DFT results

formula, symmetry, system, theory, remark, result, observed
ordered W0.5Mo0.5Si2, Cmme, "+2% biaxial strain in the (010) plane, other dimensions held", PBEsol, -, "density of states within about 0.4 eV of the Fermi level 0.126 states/eV per atom; energy relative to the unstrained cell 17.14 meV/atom; mean in-plane stress, positive in tension 9.938 GPa", -
alpha-calcium metal, -, -, r2SCAN+D3(BJ), -, calculated band gap 0.00 eV, "band gap = 0 eV (a metal, no gap)"
CrCsMo2O8, P-3m1, -, r²SCAN, -, largest spin moment on one atom 2.800 μB, -
ordered LiTa0.5Nb0.5O3, C2, -0.5% biaxial strain in the (100) plane, PBEsol, -, mean electron mass 1.54 electron masses, -
ordered Cd0.25Zn0.75S0.25Te0.75, Pm, +1% biaxial strain in the (001) plane, HSE06@PBE, -, calculated smallest direct gap 1.511 eV, -
Hf3N8Si3, R3, -, PBEsol, -, volume 11.6 Å³ per atom, -
BaNbO6SrTi, F-43m, -, SevenNet-0 (machine-learned potential), -, shear modulus (Hill average) 80.10 GPa; Young's modulus (Hill average) 205.5 GPa; elastic constant C11 270.9 GPa; elastic constant C12 101.0 GPa; elastic constant C44 77.02 GPa; Poisson's ratio (Hill average) 0.283, -
MoO9W2, Cmmm, -, PET-OMat-S (machine-learned potential), -, lowest optical phonon at the zone centre (negative if imaginary) -329.1 cm⁻¹, -
Ga2Ge2Te5, P-3m1, at 3 GPa, r²SCAN, -, density of states at the Fermi level 0.319 states/eV per atom, -
tantalum(III) nitride, P63/mmc, "-1.5% biaxial strain in the (11-20) plane, other dimensions held", PBEsol, -, calculated band gap 0.00 eV, "unstrained TaN (ε, hexagonal, P-62m): band gap = 0 eV (a metal, no gap)"
SnGe3, P-4m2, +2% biaxial strain in the (100) plane, PET-OMAD-S (machine-learned potential), -, volume 26.3 Å³ per atom, -
ordered In0.75Ga0.25Te, I422, +3% biaxial strain in the (110) plane, r²SCAN, -, lattice constant a 8.527 Å; lattice constant c 7.402 Å; density 5.712 g/cm³; mean distance to the nearest neighbour 3.031 Å; shortest distance from Te to its first shell of neighbours 2.838 Å; longest distance from Te to its first shell of neighbours 2.854 Å, -
WSSe, Pm, -3.6% biaxial strain in the (001) plane, HSE06@PBE, -, calculated smallest direct gap 1.425 eV, "WSSe (alloy, P63/mmc): optical gap = 1.77 eV (1 layer, micro-photoluminescence peak)"
wurtzite ZnS, P63mc, +2.4% uniaxial strain along [11-20], r²SCAN, without LO-TO splitting, top optical phonon 340 cm⁻¹, "unstrained ZnS (F-43m): highest zone-centre phonon = 277.5 cm⁻¹ (16 K, Raman scattering)"
Nb2SeC, Imm2, -, PBE, -, density of states at the Fermi level 0.222 states/eV per atom; mean Fermi velocity 3.613 10⁵ m/s, -
IrLi8O6, R-3, at 2.5 GPa, WC, -, net moment 0.07 μB per atom, -
ilmenite-type zinc tin trioxide, R-3, +3% biaxial strain in the (0001) plane, HSE06, -, calculated band gap 2.79 eV, "unstrained ZnSnO3 (R-3): optical gap = 3.7 eV (at an unstated temperature, by optical absorption)"
BrNNaTi, R3m, -, PBEsol, -, lattice constant a 3.305 Å; lattice constant c 20.04 Å; density 4.328 g/cm³; mean distance to the nearest neighbour 2.354 Å; shortest distance from Na to its first shell of neighbours 2.571 Å; longest distance from Na to its first shell of neighbours 2.571 Å, -
Ge2NiPd2Ru, P-4m2, -, r²SCAN, -, density of states within about 0.2 eV of the Fermi level 0.704 states/eV per atom, -
HfMoN2, P-6m2, +1.6% uniaxial strain along [1-100], PBEsol, -, volume 12.4 Å³ per atom, -
CaCuOS, Pmmm, -, PBE, -, calculated band gap 0.00 eV, -
ordered PbS0.5Se0.5, P4/mmm, +2% uniaxial strain along [001], PBEsol, -, lowest optical phonon at the zone centre (negative if imaginary) -49.96 cm⁻¹, -
CsH6TiTl, P3m1, -, PBE, doubtful, mean electron mass 3.05 electron masses, -
ordered Cd0.5Zn0.5Si2O5, Amm2, -, PET-OMat-S (machine-learned potential), -, volume 10.4 Å³ per atom, -
Al2Ni2PtRu, P4mm, -, PET-OMat-S (machine-learned potential), -, shear modulus (Hill average) 64.95 GPa; Young's modulus (Hill average) 174.8 GPa; elastic constant C11 260.9 GPa; elastic constant C12 137.5 GPa; elastic constant C13 178.0 GPa; elastic constant C33 196.1 GPa, -
ordered In0.5Ga0.5S, -, free-standing 2D crystal, PBEsol+SOC, doubtful, ionization potential 6.56 eV, -
Cd2HgTe3, I-4m2, -, PBEsol, -, volume 34.4 Å³ per atom, -
Eu2GaAl3, R-3m, -, SCAN, -, largest spin moment on one atom 6.634 μB, -
GeMoSi, Cmcm, -1% biaxial strain in the (010) plane, PBE, -, lattice constant a 4.593 Å; lattice constant b 8.110 Å; lattice constant c 4.588 Å; density 7.642 g/cm³; mean distance to the nearest neighbour 2.632 Å; shortest distance from Mo to its first shell of neighbours 2.631 Å, -
AlAs3Ga2In3P3, P31m, P31m order with 33% unlike pairs, HSEsol, doubtful: it includes the strain energy of another functional's geometry, energy relative to the P31m order with 67% unlike pairs 0.568 meV/atom, -
rhombohedral Bi, R-3m, -, PBEsol, -, lattice constant a 4.530 Å; lattice constant c 11.63 Å; density 10.07 g/cm³; mean distance to the nearest neighbour 3.082 Å, "a = 4.55, c = 11.86 Å (trigonal), density = 9.747 g/cm³ (at STP)"
Cd2AsCl, P3m1, -2.4% biaxial strain in the (0001) plane, PBE, -, lowest optical phonon at the zone centre (negative if imaginary) 29.94 cm⁻¹, -